When a freestanding sheet of InS in P6₃/mmc (N = 2 layers) is calculated with GGA-PBEsol, the calculated VBM–CBM gap is 1.38 eV. Experimentally, bulk InS (orthorhombic, Pnnm) has a band gap of 1.9 eV. When a sheet of HfZrPtS6 is calculated with vdW-DF2, the electron affinity is 5.09 eV. When a freestanding sheet of SbBr₃ in R3̄ (1 monolayer) is calculated with PBE+D3(BJ), the IP is 6.68 eV. When the (100) SnO₂ surface in P4₂/nmc (slab thickness = 7.2 Å) is calculated with SevenNet-0 (machine-learned potential), the surface energy γ is 0.78 J m-2. When a freestanding sheet of ZnSiCS in R3m (N = 5 layers) is calculated with r2SCAN+D3(BJ), the N(E) within ~0.2 eV of EF is 0.171 states/eV per atom. We ran PW91 on the (110) rock-salt InSe surface (slab thickness = 4.2 Å) and found that its N(E) within ~0.2 eV of EF is 0.520 states/eV per atom. When the (0001) Sc₃Cd surface in P6₃/mmc (slab thickness = 7.8 Å) is calculated with GGA-PBE, the average nearest-neighbor distance ⟨dNN⟩ is 3.144 Å, the slab thickness between the outermost nuclei is 5.253 Å and the smallest interatomic separation is 3.118 Å. When a vanadium-on-silicon substitution (site 1 of 2) in GeSi₂N₄ in P2₁/m (1 in every 8 substituted) is calculated with RPBE, the net spin magnetic moment per cell is 0.999 Bohr magnetons and the maximum atom-resolved spin moment is 0.908 Bohr magnetons. When the (010) Ga₂Al₃ surface in Immm (slab thickness = 6.2 Å) is calculated with GGA-PBEsol, the work function is 4.49 eV. When the (111) surface of L12 LaPd3 in Pm-3m (4.8 Å film) is calculated with GGA-PBE (remark: doubtful: it includes the strain energy of another functional's geometry), the surface energy γ is 0.95 J m-2. We ran GGA-PBEsol on LaAu in Cmcm and found that its unit-cell parameter a is 3.931 Å, its unit-cell parameter b is 11.36 Å, its length of lattice vector c is 4.757 Å, its crystal density is 10.50 g/cm³, its average nearest-neighbor distance ⟨dNN⟩ is 3.106 Å and its smallest interatomic separation is 3.074 Å. As measured, it has a = 3.95, b = 11.2, c = 4.78 Å (on the paper's own axes). When an O_N center in ScGaN₂ in R3̄m (1 in every 14 substituted) is calculated with LDA, the unit-cell parameter a is 3.072 Å, the length of lattice vector c is 14.74 Å, the average bond length at the dopant site (6 nearest neighbors) is 2.221 Å and the ΔV_atom/V_atom is 0.012 %. When a Fe_V center in Ti₃V₂Ge₃ in P6₃/mcm (1 in every 8 substituted) is calculated with GGA-PBE, the ΔE_sub is 0.72 eV. When a freestanding sheet of Sb₂SSeTe in P2₁/m (N = 2 layers) is calculated with r2SCAN+rVV10, the electron affinity is 4.54 eV. We ran HSE on a (100) thin film of HfO₂ (film thickness ~9 Å) and found that its IP is 6.03 eV. When the (100) SrAu₂As₂ surface in P4/nmm (slab thickness = 9.0 Å) is calculated with GGA-PBE, the calculated VBM–CBM gap is 0.00 eV. We ran GGA-PBE on the (11-20) surface of Hg2ZnS2Se in P3m1 (6.2 Å film) and found that its IP is 5.68 eV. When a freestanding sheet of VAsO₅ in P1̄ (1 monolayer) is calculated with PBE+D3(BJ), the cleavage energy is 0.16 J m-2. We ran PBE+D3(BJ) on a neutral Zn vacancy in Hg2ZnTe3 in C2 (24-atom cell, from the pure elements) (remark: doubtful: it includes the strain energy of another functional's geometry) and found that its energy of formation is 1.45 eV. We ran r²SCAN on Fe₂TaVO₈ in Amm2 and found that its average electron effective mass is 1.79 m0. We ran rSCAN on a Teᵢ (q = 0) center in NbWSTe₃ in P3m1 (24 atoms per supercell) (remark: doubtful: the cells may differ in a second way, such as a distortion that only some of them made, so their differences needn't come from the stated change) and found that its N(E) within ~0.4 eV of EF is 0.382 states/eV per atom. We ran GGA-PBE on Nb₄W₂Ta₃Mo in Amm2 and found that its N(E) within ~0.4 eV of EF is 0.950 states/eV per atom and its alloy formation enthalpy from the Fmm2 parent compounds Nb₂WMo₂ and Nb₂WTa₂ is -23.14 meV/atom. When the (101̄1) AgAl surface in R3̄m (slab thickness = 10.2 Å) is calculated with LDA (remark: doubtful), the N(E) within ~0.2 eV of EF is 0.293 states/eV per atom. We ran HSEsol on the (100) SnSi₂ surface in I4₁/amd (8.2 Å thick hydrogen-passivated film) and found that its electron affinity is 3.49 eV. We ran PET-OMat-S (machine-learned potential) on the (010) surface of NbMo in Cmmm (9.1 Å film) and found that its surface energy γ is 2.38 J m-2. We ran GGA-PBEsol on the (0001) hcp Cu surface in P6₃/mmc (slab thickness = 10.3 Å) and found that its surface energy γ is 1.63 J m-2. When Cu (Fm-3m) is measured, the mean surface energy is 1.65 J/m² (solid-vapor). When the (101̄0) wurtzite AlP surface in P6₃mc (slab thickness = 13.4 Å) is calculated with GGA-PBEsol, the IP is 5.70 eV. When the (001) rutile VO₂ surface in P4₂/mnm (slab thickness = 4.3 Å) is calculated with RPBE, the N(E) within ~0.2 eV of EF is 0.349 states/eV per atom, the spin polarization around the Fermi energy is 94.77 % and the maximum atom-resolved spin moment is 0.881 Bohr magnetons. We ran SevenNet-0 (machine-learned potential) on CdZn3O4 in Pm and found that its ΔEf is -1.34 eV per atom. We ran GGA-PBE on an Os_Al (q = 0) center (site 5 of 7) in Al₁₃Os₄ in P1̄ (34 atoms per supercell) and found that its N(E) within ~0.4 eV of EF is 0.261 states/eV per atom. When a Liᵢ (q = 0) center in Sn₂GeSiO₈ in Cmm2 (24 atoms per supercell, pure elements as reference) is calculated with MACE-MPA-0 (machine-learned potential), the energy of formation is -1.03 eV. When a V_In (q = 0) center (site 1 of 4) in In₄AlP₅ in Cm (30 atoms per supercell, pure elements as reference) is calculated with SevenNet-0 (machine-learned potential), the energy of formation is 2.72 eV.